Calculated properties

CeB6 (space group Pm-3m) by DFT (r2SCAN) => density 4.83 g/cm3, energy relative to competing phases -72 meV atom⁻¹, cohesive energy 6.46 eV per atom, total density of states (TDOS) at EF 0.34 per eV per atom [experimental value: density = 4.69 g/cm³ (288 K)]
β-AlAgO2 by DFT (r2SCAN) => magnetic moment 0.0 Bohr magnetons per atom
orthorhombic Cr7LiO8 (space group Immm, #71) by r²SCAN+U => cell volume per atom 12 Å³ per atom
orthorhombic In2KF7 (space group Cmmm, #65) by DFT (PBEsol) => cell volume per atom 14 Å³ per atom [experimental value: In2KF7 (P21/m): volume = 14.44 Å³/atom (diffraction)]
hexagonal PtBa3I4 (space group P63/m, #176) by r²SCAN+rVV10 => density 5.93 g/cm3, energy relative to competing phases 66 meV atom⁻¹, cohesive energy 4.05 eV per atom
scheelite-type NaTcO4 (space group I41/a) by DFT (r2SCAN) => density 3.74 g/cm3, energy relative to competing phases -143 meV atom⁻¹, cohesive energy 4.89 eV per atom
orthorhombic Cr2SrS4 (space group Imma, #74) by DFT (r2SCAN) => cell volume per atom 21 Å³ per atom
orthorhombic Y2CaO4 (space group Cmc21, #36) by hybrid DFT (HSE06) => computed minimum direct band gap 4.86 eV